Calculated properties

chalcopyrite CdSnP2 in I-42d, Mo substituting for Cd, 1 in 8; DFT (r2SCAN); unit cell dimension a: 5.890 Å; lattice constant c: 11.64 Å; mean distance between the dopant and its 4 nearest neighbours: 2.349 Å; lattice volume change on a per-atom basis: -1.129 %
rhombohedral Mg2YCu2Ge2 in R-3m; DFT (r2SCAN); unit cell dimension a: 4.217 Å; lattice constant c: 24.28 Å
Pt4S3Se5, sheet; DFT (r2SCAN); unit cell dimension a: 3.640 Å; b-axis lattice constant: 12.61 Å; thickness d from the bottommost to the topmost atom: 2.779 Å
trigonal Pb3HfZr2O9 in P3m1, Pb-site Bi (Bi_Pb) (site 3 of 3), substitution level 1/9; DFT (r2SCAN); unit cell dimension a: 5.896 Å; lattice constant c: 7.293 Å; mean distance between the dopant and its 3 nearest neighbours: 2.231 Å; lattice volume change on a per-atom basis: 0.097 %
D019 Ti3In, In-site Ta (Ta_In), substitution level 1/6; DFT (r2SCAN); unit cell dimension a: 5.896 Å; lattice constant c: 4.775 Å; mean distance between the dopant and its 12 nearest neighbours: 2.895 Å; lattice volume change on a per-atom basis: -0.044 %
monoclinic V2Pd3 in P21/m; DFT-PBEsol; unit cell dimension a: 4.727 Å; b-axis lattice constant: 4.334 Å; lattice constant c: 7.144 Å; crystallographic density Dx: 10.13 g/cm3; average nearest-neighbour interatomic distance: 2.638 Å; mean interatomic distance between palladium and its 12 nearest neighbouring atoms: 2.696 Å
orthorhombic Pb3SnSe3Te in Amm2; DFT (r2SCAN); unit cell dimension a: 4.401 Å; b-axis lattice constant: 12.46 Å; lattice constant c: 8.858 Å
YPd3Ga4 in P4/mmm; DFT (r2SCAN); unit cell dimension a: 4.095 Å; lattice constant c: 8.619 Å
orthorhombic lanthanum indium oxide; hybrid DFT (HSE06); unit cell dimension a: 5.940 Å; b-axis lattice constant: 8.242 Å; lattice constant c: 5.716 Å; vs experiment: a = 5.938, b = 8.214, c = 5.723 Å (295 K, X-ray diffraction, on the paper's own axes)
orthorhombic Hf5Co2Sb in Fmmm, Hf-site Zr (Zr_Hf) (3-fold site), substitution level 1/20; DFT (r2SCAN); unit cell dimension a: 9.908 Å; b-axis lattice constant: 9.911 Å; lattice constant c: 12.66 Å; mean distance between the dopant and its 3 nearest neighbours: 2.651 Å; lattice volume change on a per-atom basis: 0.172 %
TaMoCo4Pt2 in Amm2, Ni substituting for Co (site 2 of 2), 1 in 16; DFT-PBEsol (remark: doubtful: the cells may be in different spin or electronic states, so their differences needn't come from the stated change); unit cell dimension a: 4.205 Å; b-axis lattice constant: 5.382 Å; lattice constant c: 8.961 Å; mean distance between the dopant and its 12 nearest neighbours: 2.612 Å; lattice volume change on a per-atom basis: 0.287 %
monoclinic In5Ga2As7 in Cm, In-site Zn (Zn_In) (site 4 of 5), substitution level 1/15; DFT (r2SCAN); unit cell dimension a: 7.297 Å; b-axis lattice constant: 4.213 Å; lattice constant c: 24.24 Å; mean distance between the dopant and its 4 nearest neighbours: 2.460 Å; lattice volume change on a per-atom basis: -1.363 %
rhombohedral Ag3Zn2Al6 in R-3m, Al-site Sn (Sn_Al) (next to 9 Al and 3 Zn), substitution level 1/24; DFT (r2SCAN); unit cell dimension a: 2.912 Å; lattice constant c: 73.15 Å; mean distance between the dopant and its 12 nearest neighbours: 2.906 Å; lattice volume change on a per-atom basis: 1.512 %
orthorhombic Y4FeGe8 in Pmm2, Ge-site Ga (Ga_Ge) (site 1 of 8), substitution level 1/16; DFT (r2SCAN); unit cell dimension a: 3.965 Å; b-axis lattice constant: 4.127 Å; lattice constant c: 16.32 Å; mean distance between the dopant and its 8 nearest neighbours: 3.003 Å; lattice volume change on a per-atom basis: -0.074 %
ramsdellite TiO2 in Pnma, Se substituting for Ti, 1 in 8; hybrid DFT (HSE06); unit cell dimension a: 9.534 Å; b-axis lattice constant: 3.006 Å; lattice constant c: 4.926 Å; mean distance between the dopant and its 6 nearest neighbours: 2.057 Å; lattice volume change on a per-atom basis: 3.568 %
orthorhombic Ti4N in Cmmm; DFT (r2SCAN); unit cell dimension a: 6.928 Å; b-axis lattice constant: 6.974 Å; lattice constant c: 3.017 Å
monoclinic Sc6Ge2PS3 in C2/m; DFT (r2SCAN); unit cell dimension a: 16.50 Å; b-axis lattice constant: 3.767 Å; lattice constant c: 7.583 Å
cubic FeIr3 in Pm-3m, Fe-site Sb (Sb_Fe), substitution level 1/8; DFT (r2SCAN); unit cell dimension a: 3.829 Å; mean distance between the dopant and its 12 nearest neighbours: 2.765 Å; lattice volume change on a per-atom basis: 1.453 %
hexagonal Tb2NiAs2 in P63/mmc, As-site P (P_As) (3-fold site), substitution level 1/12; DFT-PBEsol; unit cell dimension a: 4.039 Å; lattice constant c: 14.03 Å; mean distance between the dopant and its 3 nearest neighbours: 2.251 Å; lattice volume change on a per-atom basis: -0.752 %
Ir3Rh in I4/mmm; DFT (r2SCAN); unit cell dimension a: 3.831 Å; lattice constant c: 15.34 Å; crystallographic density Dx: 20.05 g/cm3; average nearest-neighbour interatomic distance: 2.699 Å; shortest interatomic distance d_min: 2.698 Å
rhombohedral Sr3MgN in R-3m; DFT (r2SCAN); unit cell dimension a: 7.580 Å; lattice constant c: 9.288 Å
monoclinic H2CuSe2O6 in P21/c, Cu-site Ag (Ag_Cu), substitution level 1/4; DFT (r2SCAN) (remark: not the ground state); unit cell dimension a: 5.956 Å; b-axis lattice constant: 7.411 Å; lattice constant c: 8.652 Å; mean distance between the dopant and its 4 nearest neighbours: 2.145 Å; lattice volume change on a per-atom basis: 3.275 %
hexagonal Mo5Ge3C in P63/mcm, C-site N (N_C), substitution level 1/4; DFT (r2SCAN); unit cell dimension a: 7.420 Å; lattice constant c: 5.291 Å; mean distance between the dopant and its 6 nearest neighbours: 2.131 Å; lattice volume change on a per-atom basis: -0.086 %
orthorhombic CsSc2F7 in Cmmm; hybrid DFT (HSE06); unit cell dimension a: 6.533 Å; b-axis lattice constant: 11.17 Å; lattice constant c: 4.118 Å
TaP in I41md; DFT (r2SCAN); unit cell dimension a: 3.319 Å; vs experiment: a = 3.317, c = 11.33 Å
monoclinic La8RuIrPt2 in P2/m; DFT (r2SCAN); unit cell dimension a: 6.768 Å; b-axis lattice constant: 8.649 Å; lattice constant c: 6.928 Å
orthorhombic Ag3PSe4 in Pmn21; DFT (r2SCAN); unit cell dimension a: 7.956 Å; b-axis lattice constant: 7.344 Å; lattice constant c: 6.674 Å
rhombohedral KGdS2 in R-3m, S-site N (N_S), 12.5% N doping; DFT-PBEsol; unit cell dimension a: 3.973 Å; lattice constant c: 21.75 Å; mean distance between the dopant and its 3 nearest neighbours: 2.269 Å; lattice volume change on a per-atom basis: -3.144 %
monoclinic NaSeAsS in Cc, Na-site Mg (Mg_Na), substitution level 1/8; DFT (r2SCAN); unit cell dimension a: 12.82 Å; b-axis lattice constant: 5.714 Å; lattice constant c: 5.652 Å; mean distance between the dopant and its 6 nearest neighbours: 2.731 Å; lattice volume change on a per-atom basis: -4.567 %
chalcopyrite CuInS2 in I-42d, Ca substituting for In, 1 in 8; DFT (r2SCAN); unit cell dimension a: 5.521 Å; lattice constant c: 11.27 Å; mean distance between the dopant and its 4 nearest neighbours: 2.657 Å; lattice volume change on a per-atom basis: 1.205 %
rhombohedral potassium metaniobate in R3m, K-site La (La_K), substitution level 1/7; DFT (r2SCAN); unit cell dimension a: 5.664 Å; lattice constant c: 6.939 Å; mean distance between the dopant and its 12 nearest neighbours: 2.745 Å; lattice volume change on a per-atom basis: -1.232 %
rock-salt lead monotelluride in Fm-3m, Pb-site Zn (Zn_Pb), substitution level 1/16; DFT (r2SCAN); unit cell dimension a: 6.549 Å; mean distance between the dopant and its 6 nearest neighbours: 3.194 Å; lattice volume change on a per-atom basis: 0.598 %